Calculated properties

LDA predicts that MoWSe<sub>2</sub>S<sub>2</sub> (P3m1) (SL with (m, n) = (2, 2)) has a calculated VBM–CBM gap of 0.58 eV. As measured, MoWSe2S2 (alloy, P63/mmc) has an optical gap of 1.74 eV (nanostructure, UV-Vis absorbance).
LDA gives an isolated sheet of bismuth telluride (2L, parallel orientation, Te eclipsing Te) a calculated VBM–CBM gap of 0.69 eV.
PBE gives Hf<sub>2</sub>SrBaO<sub>6</sub> (Fm-3m) a calculated VBM–CBM gap of 3.83 eV.
PBEsol gives Zn<sub>2</sub>Cd<sub>2</sub>Se<sub>2</sub>TeS (P3m1) (SL with (m, n) = (2, 2)) a calculated VBM–CBM gap of 0.30 eV.